DFT results

crystal & symmetry & system & method & remark & result & experiment \\
\hline
ZnI2O6 & P3, no. 143 & two-dimensional crystal, 2 ML & PBEsol+D3 & doubtful & E_vac − E_CBM 2.3 eV & - \\
2H-AgGaO2 & P6_3/mmc, no. 194 & neutral Ga self-interstitial, 32-atom simulation cell & GGA-PBE & - & largest host-atom relaxation distance 1.410 Å & - \\
Li3Fe3TeO8 & R-3m, no. 166 & - & GGA-PBEsol & doubtful & density of states N(E) averaged over approximately E_F ± 0.4 eV 0.398 states/eV per atom; spin polarization near the Fermi level -86.27 % & - \\
(001)-oriented Ba2HfO4 surface & I4/mmm, no. 139 & 20.4 Å thick film & SevenNet-l3i5+D3(BJ) (machine-learned potential) & - & E_surf 0.7 J/m^2 & - \\
IrCuAl2 & P4/mmm, no. 123 & - & PET-MAD-S 1.6 (machine-learned potential) & without LO-TO splitting & ω_max(Γ) 381 cm-1 & - \\
RuCuAl2 & P4/mmm & (110) surface, 4.3 Å film & GGA-PBEsol & - & E_surf 1.9 J/m^2 & - \\
GeBi2Te4 & R3m, no. 160 & - & DFT-LDA & - & G_H 26.83 GPa; Young's modulus (Voigt–Reuss–Hill average) 66.30 GPa; elastic stiffness constant C11 84.65 GPa; elastic stiffness constant C12 21.71 GPa; elastic stiffness constant C13 28.50 GPa; elastic stiffness constant C33 54.75 GPa & - \\
Hf3VN4 & Cmmm, no. 65 & - & MACE-MPA-0 (machine-learned potential) & - & formation enthalpy -1.6 eV atom⁻¹ & - \\
ScInN2 & P4/mmm & (110) surface, 6.8 Å film & GGA-PBEsol & - & average nearest-neighbor distance 2.227 Å; vertical distance between the film's topmost and bottommost nuclei 4.622 Å; shortest interatomic distance 2.171 Å & - \\
TaWSi4 & Cmmm & - & optB86b-vdW & - & density of states N(E) averaged over approximately E_F ± 0.2 eV 0.239 states/eV per atom & - \\
Ge2SiN4 & P2_1/m, no. 11 & C on the N site (site 3 of 4), 1-in-16 replacement & PBEsol+D3(BJ) & - & total spin magnetic moment of the cell 1 μB; maximum local spin moment 0.713 μB & - \\
Ti4Nb3Al9 & P4/mmm, no. 123 & neutral Ti on the Nb site (site 1 of 2), 32-atom simulation cell & GGA-PBEsol & - & mean outward relaxation of the nearest neighbours around the defect -0.009 Å; largest host-atom relaxation distance 0.016 Å & - \\
α-PbO2-type GeO2 & Pbcn, no. 60 & - & GGA-PBEsol & - & mean atomic volume 9 Å³/atom & GeO2 (P42/mnm): volume 9.26 Å³/atom (diffraction) \\
Ta3V & P2/m, no. 10 & neutral vanadium on the Ta site (14-fold site), in-plane biaxial strain of -0.8%, (001) orientation (pseudocubic {211}), 32-atom simulation cell & r²SCAN+SOC & - & density of states N(E) averaged over approximately E_F ± 0.4 eV 1.345 states/eV per atom & - \\
C & R-3m & sheet, 2 layers & rev-vdW-DF2 & doubtful: the cells may differ in a second way, such as a distortion that only some of them made, so their differences needn't come from the stated change & cleavage energy 0.4 J/m^2 & - \\
(100)-oriented WMoSi4 surface & C2/m, no. 12 & 15.6 Å thick film & DFT-LDA & - & density of states N(E) averaged over approximately E_F ± 0.2 eV 0.309 states/eV per atom & - \\
PtNiGeSi & - & slab model of the (010) surface, slab thickness of about 12 Å & GGA-PBE & - & length of lattice vector a 3.523 Å; unit-cell parameter b 5.524 Å; average nearest-neighbor distance 2.372 Å; height difference Δz between the highest and lowest atoms 10.63 Å & - \\
(11-20)-oriented CdMgSTe surface & P3m1, no. 156 & 6.5 Å thick film & HSE06@PBE & - & computed band gap 2.9 eV & - \\
(11-20)-oriented CuPt-ordered GaAlAs2 surface & R3m, no. 160 & 4.1 Å thick film & HSE06@PBE & - & ionisation energy 5.8 eV & - \\
HfSnSe4 & P2/m, no. 10 & - & DFT-LDA & doubtful: it includes the strain energy of another functional's geometry & formation enthalpy -0.8 eV atom⁻¹ & - \\
(100)-oriented t-HfO2 surface & - & 7.2 Å thick film & PET-OMat-S (machine-learned potential) & - & E_surf 1.0 J/m^2 & - \\
Ta4Co2N & Fd-3m, no. 227 & neutral B interstitial, 28-atom supercell, referenced to the pure elements & r²SCAN & doubtful & energy of formation 1.1 eV & - \\
NbW2MoSi8 & Cmmm, no. 65 & - & PET-OMat-S (machine-learned potential) & - & G_H 150.0 GPa; Young's modulus (Voigt–Reuss–Hill average) 360.6 GPa; Poisson's ratio (Hill) 0.202; longitudinal sound speed in the polycrystalline material 7.191 km/s; polycrystalline transverse sound velocity 4.394 km/s; elastic Debye temperature θ_D 600.6 K & - \\
Ni4AgCuIn2 & Pm & - & GGA-PBEsol & - & mean atomic volume 13 Å³/atom & - \\
(010)-oriented Ga4AlAs4Sb surface & Cm, no. 8 & 8.1 Å thick film & GGA-PBEsol & - & average nearest-neighbor distance 2.457 Å; vertical distance between the film's topmost and bottommost nuclei 7.069 Å; shortest interatomic distance 2.425 Å & - \\
(110)-oriented ZnSe surface & - & 8.0 Å thick film & BLYP+D3(BJ) & - & E_vac − E_CBM 3.5 eV & electron affinity 4.12 eV ((110) face, photoemission ionisation energy minus band gap) \\
AlB2-type ZrB2 & P6/mmm, no. 191 & neutral B vacancy, B-rich limit, 24-atom supercell & WC & doubtful: it includes the strain energy of another functional's geometry & energy of formation 4.1 eV & - \\
(11-20)-oriented InCu2Sb surface & P-6m2, no. 187 & 12.6 Å thick film & GGA-PBEsol & doubtful: it includes the strain energy of another functional's geometry & E_surf 0.9 J/m^2 & - \\
AlNbO4 & Cmmm & (010) surface, 9.7 Å film & DFT-LDA & doubtful & shortest interatomic distance 1.821 Å & - \\
(110)-oriented half-Heusler HfNiSi surface & - & 8.1 Å thick film & GGA-PBEsol & - & E_surf 2.5 J/m^2 & - \\
NaTh3 & Pm-3m, no. 221 & neutral Th self-interstitial, Na-rich limit, 32-atom supercell & SevenNet-l3i5 (machine-learned potential) & - & energy of formation -0.1 eV & - \\
(001)-oriented pyrite-type RuS2 surface & Pa-3, no. 205 & 11.2 Å thick film & r²SCAN & - & ionisation energy 5.2 eV & - \\